DFT results

ordered NiGe$_{0.5}$Si$_{0.5}$ [P2$_{1}$/m, #11], +1% strain applied along the [010] axis; SevenNet-0 (machine-learned potential); mean atomic volume 13 Å³ per atom
wurtzite BP [P63mc], +0.5% biaxial strain in the (0001) plane; r²SCAN; mean atomic volume 12 Å³ per atom; vs expt.: unstrained BP (F-43m): volume = 11.77 Å³/atom (diffraction)
CaCr$_{4}$S$_{8}$ [R-3m, #166], ferromagnetic; DFT-LDA; mean atomic volume 19 Å³ per atom
hexagonal gallium monophosphide, +1% (10-10) biaxial strain; DFT-LDA; mean atomic volume 20 Å³ per atom; vs expt.: unstrained GaP (F-43m): volume = 20.24 Å³/atom (diffraction)
ordered W$_{0.6}$Mo$_{0.4}$ [Fmmm, #69], -3.6% (100) biaxial strain; GGA-PBE; mean atomic volume 15 Å³ per atom
GaO$_{3}$Sc [Cm, #8]; GGA-PBE; mean atomic volume 12 Å³ per atom
Sn2S3Se [Pm], +1% biaxial strain in the (100) plane; DFT-LDA; mean atomic volume 23 Å³ per atom
Cd$_{2}$HgSTe$_{2}$ [Imm2, #44], +1.6% strain applied along the [001] axis; Stillinger-Weber (force field); mean atomic volume 31 Å³ per atom
Pd$_{2}$TiZn [P4/mmm, #123], +3% (001) biaxial strain; PET-OMAD-S (machine-learned potential); mean atomic volume 15 Å³ per atom
ilmenite-type lithium metaniobate [R-3, #148], pressurized to 8 GPa; AM05; mean atomic volume 10 Å³ per atom; vs expt.: LiNbO3 (R-3) at ambient pressure: volume = 11.26 Å³/atom (diffraction)
molybdenum diboride (MoB$_{2}$) [P6$_{3}$/mmc, #194], pressurized to 8 GPa; GGA-PBEsol; mean atomic volume 9 Å³ per atom; vs expt.: MoB2 (P6/mmm) at ambient pressure: volume = 8.14 Å³/atom (diffraction)
MnS$_{4}$V [Cmmm, #65]; MACE-MPA-0 (machine-learned potential); mean atomic volume 17 Å³ per atom